DFT results

When FeSi (P63/mmc) (started as wurtzite) is calculated with DFT-LDA (remark: doubtful), the volume is 14.1 Å³/atom.
We ran r2SCAN+D3(BJ) on W2Nb2S7Se (Pm) and found that its volume is 19.0 Å³/atom.
When Sn2CGe (#115) is calculated with DFT (PBE), the volume is 22.6 Å³/atom.
When Pb2CGe (P-4m2) is calculated with PET-OMat-S (machine-learned potential), the volume is 26.0 Å³/atom.
We ran DFT (PBEsol) on Hf2Zn (#139) and found that its volume is 18.8 Å³/atom.
We ran r2SCAN meta-GGA on NbCu5 (#167) and found that its volume is 12.7 Å³/atom.
When Si3N4 (P63/m) is measured, the volume is 10.39 Å³/atom (200 K, diffraction). We ran MACE-MPA-0 (machine-learned potential) on γ-Si3N4 (Fd-3m) and found that its volume is 8.5 Å³/atom.
We ran DFT (PBEsol) on Sn2Si5Ge7 (#44) (Imm2 configuration, 48% heteroatomic pairs) and found that its volume is 23.1 Å³/atom.
When In2PAs (#31) is calculated with PET-OMAD-S (machine-learned potential), the volume is 26.8 Å³/atom.
In experiments on AgSbO3 (Fd-3m), the volume is 13.44 Å³/atom (298 K, diffraction). We ran PET-OMAD-S (machine-learned potential) on ilmenite AgSbO3 and found that its volume is 13.7 Å³/atom.
We ran SevenNet-0 (machine-learned potential) on LuZnSn (#46) (remark: doubtful: it relaxed to a cell whose proportions differ from the given one's by over 8%) and found that its volume is 22.2 Å³/atom.
As measured, Pt3In (Pm-3m) has a volume of 15.86 Å³/atom (diffraction). We ran PET-OMat-S (machine-learned potential) on L12 Pt3In (#221) and found that its volume is 16.6 Å³/atom.
When CdMnSeTe (#8) is calculated with DFT (PBEsol), the volume is 29.1 Å³/atom.
We ran DFT (PBEsol) on Li2Ca4ZnCd (#166) ((0001) in-plane biaxial strain of -1.5%) and found that its volume is 26.3 Å³/atom.
We ran r2SCAN meta-GGA on SiGe2N4 (P21/m) (+1% biaxial strain in the (001) plane) and found that its volume is 11.8 Å³/atom.
When BiSb3Te6 (#160) is calculated with PBE+D3(BJ), the volume is 32.0 Å³/atom.
When CoGeTe2 (#12) is calculated with RPBE, the volume is 23.0 Å³/atom.
We ran r2SCAN meta-GGA on In3As2Sb (#8) (Cm configuration, 50% heteroatomic pairs) and found that its volume is 30.7 Å³/atom.
When GeSi9 (#160) ((0001) in-plane biaxial strain of -1.5%) is calculated with GFN1-xTB (tight binding), the volume is 21.7 Å³/atom.
When Sn5Si9 (#160) (uniaxial strain ε = -1.2% along [11-20]) is calculated with DFT (PBE), the volume is 25.5 Å³/atom.
When Ga7N3As3Sb (#160) is calculated with MACE-MPA-0 (machine-learned potential), the volume is 18.7 Å³/atom.
We ran r2SCAN meta-GGA on SnGe5Si2 (P3m1) (P3m1 order with 30% unlike pairs) and found that its volume is 23.4 Å³/atom.
In experiments on In2O3 (R-3c), the volume is 12.61 Å³/atom (diffraction). When In2O3 (#148) is calculated with BLYP+D3(BJ), the volume is 14.1 Å³/atom.
When Hg4S2SeTe (#156) (P3m1 configuration, 30% heteroatomic pairs) is calculated with PBE+D3, the volume is 29.6 Å³/atom.
As measured, unstrained BaTiO3 (P4mm) has a volume of 12.86 Å³/atom (diffraction). When tetragonal BaTiO3 (uniaxial strain ε = -0.5% along [100]) is calculated with rigid-ion Morse (force field) (remark: doubtful), the volume is 12.8 Å³/atom.
When Cu2InAlO4 (#12) (uniaxial strain ε = +0.5% along [100]) is calculated with SevenNet-0+D3(BJ) (machine-learned potential), the volume is 12.0 Å³/atom.
Experimentally, unstrained NiAs (P63/mmc) has a volume of 14.07 Å³/atom (diffraction). When nickeline (NiAs) (uniaxial strain ε = +0.75% along [11-20]) is calculated with DFT (PBE), the volume is 14.6 Å³/atom.
We ran DFT-LDA on Ga4TeSeS2 (#156) and found that its volume is 23.4 Å³/atom.
Experiment gives unstrained CdSe (P63mc) a volume of 28.05 Å³/atom (diffraction). We ran PET-OMAD-S (machine-learned potential) on wurtzite CdSe ((11-20) in-plane biaxial strain of +1.6%) and found that its volume is 28.6 Å³/atom.
Measurements on SnSe2 (P-3m1) find a volume of 25.64 Å³/atom (diffraction). We ran PBE+D3(BJ) on CdI2-type SnSe2 and found that its volume is 25.6 Å³/atom.
In the lab, MoN (P63mc) shows a volume of 10.01 Å³/atom (diffraction). We ran DFT (PBEsol) on NiAs-type MoN and found that its volume is 9.8 Å³/atom.
When GaAlNAs (Pmm2) is calculated with DFT (PBE), the volume is 16.6 Å³/atom.